DFT-r2SCAN predicts that PbCl2-type ThS2 (Pnma) has a mean atomic volume of 22.6 A^3/atom. Measurements on it find a volume of 22.25 Å³/atom (diffraction).
WC gives the mercury tin sulfide Hg$_2$SnS$_3$ (P$\bar{3}$m1) a mean atomic volume of 21.3 A^3/atom.
AM05 gives D019 Ti3Ga (P63/mmc) a mean atomic volume of 15.7 A^3/atom. When it is measured, the volume is 16.54 Å³/atom (diffraction).
DFT-PBE gives the gallium aluminum nitride Ga$_5$AlN$_6$ (P3m1) (-3.6% isotropic strain within the (10$\bar{1}$0) plane) a mean atomic volume of 11.0 A^3/atom.
r²SCAN+rVV10 predicts that the lead tin oxide PbSn$_3$O$_4$ (Cm) (under 2 GPa pressure) has a mean atomic volume of 16.9 A^3/atom.
rVV10 predicts that WHfS4 (P-6m2) has a mean atomic volume of 20.4 A^3/atom.
DFT-PBE gives the Lu-Ni-Pb compound Lu$_5$NiPb$_3$ (P6$_3$/mcm) a mean atomic volume of 25.5 A^3/atom.
PBE+D3 predicts that K$_4$HBr$_3$ (P4/mmm) has a mean atomic volume of 34.7 A^3/atom.
DFT-PBEsol gives the tantalum vanadium nitride TaVN$_2$ (P$\bar{6}$m2) a mean atomic volume of 9.6 A^3/atom.
DFT (LDA) predicts that Si4GeSn3 (Cm) (-3% biaxial strain in the (001) plane) has a mean atomic volume of 23.5 A^3/atom.
DFT-PBEsol gives PtSeTe (P3m1) (-1.2% [11$\bar{2}$0] uniaxial strain) a mean atomic volume of 21.8 A^3/atom.
SCAN gives the magnesium tin arsenide MgSnAs$_2$ (P3m1) a mean atomic volume of 27.7 A^3/atom.